At the HSE12+SOC level, a two-dimensional crystal of HgB₂C₈N₈ (space group P-3m1, trigonal) (1 ML) shows a computed E_g (direct) of 6.910 eV.
At the HSE06 level, GaAl₄As₃Sb₂ (space group I-4m2, tetragonal) shows a computed E_g (direct) of 1.532 eV.
At the r²SCAN+D4 level, the (11-20) surface of SrZnBiH (space group P3m1) (13.5 Å film) shows a computed E_g (direct) of 1.530 eV.
According to HSE06, a (100) slab of AgCd₂AlSe₄ (silver cadmium aluminum selenide) (space group I-42m, tetragonal) (film thickness 9.0 Å) has a computed E_g (direct) of 2.108 eV.
According to HSE06, a (11-20) surface slab of SrHgO₂ (strontium mercury oxide) (approximately 12 Å thick, with Mg on the outermost Hg sites) has a computed E_g (direct) of 3.586 eV.
According to HSE06+D3, a two-dimensional crystal of SiSSe (space group P2₁/c, monoclinic) (2-layer stack) has a computed E_g (direct) of 4.057 eV.
At the HSE06 level, a two-dimensional crystal of InSbS₄ (space group P2/m, monoclinic) (3-layer stack) shows a computed E_g (direct) of 1.525 eV.
According to HISS, MgTl₂Cl₄ (magnesium thallium chloride) (space group C2/m, monoclinic) has a computed E_g (direct) of 5.020 eV and a directional harmonic mean hole mass ⟨1/m_h*⟩⁻¹ of 0.996 m_e.
According to PBEsol, the (100) surface of In5PAs2Sb2 (space group I-4m2) (6.6 Å film) (remark: doubtful: the gap is so narrow that the bands may be crossed or inverted) has a computed E_g (direct) of 0.518 eV.
According to r²SCAN+rVV10, a (100) slab of NaCoNi₂O₆ (sodium cobalt nickel oxide) (space group C2/m, monoclinic) (film thickness 9.3 Å) has a computed E_g (direct) of 0.350 eV.
At the HSEsol level, a (11-20) surface slab of SrGeF (around 8 Å in thickness, indices relative to the ordered structure's axes, outermost Ge exchanged for Sn) shows a computed E_g (direct) of 0.564 eV.
According to HISS, barium zincate (space group Pna2₁, orthorhombic) has a computed E_g (direct) of 4.643 eV.
At the LDA level, scandium(III) telluride (space group P2₁/m, monoclinic) shows a computed E_g (direct) of 0.321 eV.
According to r2SCAN, a (11-20) slab of NaHgF₃ (sodium mercury fluoride) (space group R3c, rhombohedral) (film thickness 11.7 Å) has a computed E_g (direct) of 2.531 eV.
As measured, bulk Cu2CdSiS4 (orthorhombic, Pmn21) has a band gap of 2.45 eV. At the r2SCAN level, a (100) slab of Cu₂CdSiS₄ (space group I-42m, tetragonal) (film thickness 13.5 Å) shows a computed E_g (direct) of 1.068 eV.
According to PBEsol, Rb₂PdSSe (space group Imm2, orthorhombic) has a computed E_g (direct) of 1.476 eV.
At the LAK level, Cs₂BeO₂ (cesium beryllium oxide) (space group C2/m, monoclinic) shows a computed E_g (direct) of 2.842 eV.
At the HISS level, a (11-20) slab of 2H-YCuO₂ (space group P6₃/mmc, hexagonal) (film thickness 8.8 Å) shows a computed E_g (direct) of 3.861 eV.
According to HSE06, a (001) slab of Sr₄Ag intermetallic (space group I4/m, tetragonal) (film thickness 4.0 Å) (remark: doubtful) has a computed E_g (direct) of 0.341 eV.
Experimentally, bulk SiP2 (orthorhombic layered, Pnma) has a smallest direct gap of 2.26 eV (polarisation-resolved reflectance contrast). At the HISS level, a sheet of orthorhombic SiP2 (space group Pnma) (3 layers) shows a computed E_g (direct) of 2.386 eV and a directional harmonic mean hole mass ⟨1/m_h*⟩⁻¹ of 0.747 m_e.
At the HSE03+SOC level, Cs2NaVO4 (space group P21/m) shows a computed E_g (direct) of 5.396 eV.
According to PBEsol, a (11-20) slab of InAlPSb (space group R3m, rhombohedral) (film thickness 8.4 Å) has a computed E_g (direct) of 1.139 eV.
At the r²SCAN+rVV10 level, a (001) slab of antiferroelectric potassium cyanide (film thickness 5.3 Å) shows a computed E_g (direct) of 6.119 eV.
According to HSE06, a (010) slab of Cd₃Hg₂S₄Te (space group Imm2, orthorhombic) (film thickness 8.5 Å) has a computed E_g (direct) of 1.253 eV.